Calculated properties

| Crystal | Space group | Case | lab value | Functional | Average volume per atom [Å^3/atom] |
|---|---|---|---|---|---|
| rhombohedral Y6BiO12 | R-3, rhombohedral | ε_[0001] = -0.8%, uniaxial | - | GGA-PBEsol | 13.7 |
| zinc blende mercury selenide | F-43m, cubic | - | volume = 28.07 Å³/atom (diffraction) | Stillinger-Weber (force field) | 28.1 |
| orthorhombic Y2Ir2Cd | Immm, orthorhombic | - | - | r²SCAN | 21.4 |
| orthorhombic ordered Sn0.4Ge0.3Si0.3 | Imm2, orthorhombic | - | - | GFN1-xTB (tight binding) | 26.7 |
| cubic Ti2WNi | Fm-3m, cubic | ε_[001] = +1%, uniaxial | - | r²SCAN | 14.6 |
| tetragonal LaW2Al4 | I4/mmm, tetragonal | - | - | optB88-vdW | 18.2 |
| tetragonal TiPtAuCu | I-4m2, tetragonal | - | - | AM05 | 14.4 |
| cubic MgAg5 | F-43m, cubic | - | - | r²SCAN | 18.9 |
| orthorhombic Ga2TaBiO8 | Cmmm, orthorhombic | - | - | SevenNet-l3i5 (machine-learned potential) | 11.8 |
| monoclinic ordered Al0.25Ga0.75P0.25As0.25Sb0.5 | Pm, monoclinic | - | - | r²SCAN | 25.1 |
| cubic MnRh2Ga | Fm-3m, cubic | ε_[001] = -1.5%, uniaxial | - | r²SCAN | 13.6 |
| orthorhombic ordered Mg0.5Hg0.5S | Pmc2_1, orthorhombic | - | - | r²SCAN | 24.3 |
| SnO2 | Pbca | - | SnO2 (P42/mnm): volume = 11.91 Å³/atom (diffraction) | GGA-PBEsol | 11.0 |
| cubic tin diselenide (SnSe2) | Pa-3, cubic | - | SnSe2 (P-3m1): volume = 25.73 Å³/atom (diffraction) | r²SCAN | 29.7 |
| Fr2Cs2CuBr3 | Cmmm | - | - | vdW-DF2 | 52.8 |
| Ta3TiN2 | P3m1 | - | - | r²SCAN | 13.1 |